Computed values

AlBPSb [#156]; rSCAN; volume 19.4 Å^3/atom
Ti2Pt2GeSi [#115], +4.5% shear strain between [001] and [110]; GW (G₀W₀@PBEsol); calculated Eg^dir 1.087 eV
delafossite copper aluminum oxide [#166], at 16 GPa; vdW-DF; volume 9.7 Å^3/atom [measured: CuAlO2 (R-3m) at ambient pressure: volume = 10.04 Å³/atom (diffraction)]
HgAlGaS4 [#82]; GGA-PBEsol; direction-averaged hole mass mh (harmonic mean) 0.418 m_0; isotropic shear modulus μ (Hill approximation) 22.98 GPa; Hill-averaged Young's modulus 58.20 GPa; elastic constant C11 60.82 GPa; elastic constant C12 28.16 GPa; elastic constant C13 34.17 GPa
LaNi2P2 [#139]; GGA-PBEsol; ρλ along the c-axis 12.47 10⁻¹⁶ Ω m²
NbVMo [#107]; SevenNet-l3i5 (machine-learned potential); formation enthalpy -0.08 eV/atom
TiSiC2 [#156], +1% uniaxial strain along [0001]; LDA; volume 11.3 Å^3/atom
MgBe2N2 [P-3m1], at 4.5 GPa; GW (G₀W₀@PBEsol); calculated band gap 5.73 eV
D03 Cu3Al, +2.4% biaxial strain in the (001) plane, other dimensions held; AM05; density of states within about 0.2 eV of the Fermi energy 0.272 states/eV per atom; mean carrier speed at the Fermi energy 11.75 10⁵ m/s; total energy per atom referenced to zero strain 11.50 meV atom⁻¹; average in-plane stress (σxx + σyy)/2 (tensile > 0) 6.377 GPa
AlB2-type lutetium diboride [#191]; LDA; volume 10.6 Å^3/atom [measured: volume = 11.26 Å³/atom (diffraction)]
IrPd [#123]; PET-OMAD-S (machine-learned potential); volume 14.2 Å^3/atom
CaNi2Si2 [I4/mmm]; GGA-PBEsol; resistivity ρ at 300 K 12.7 uOhm cm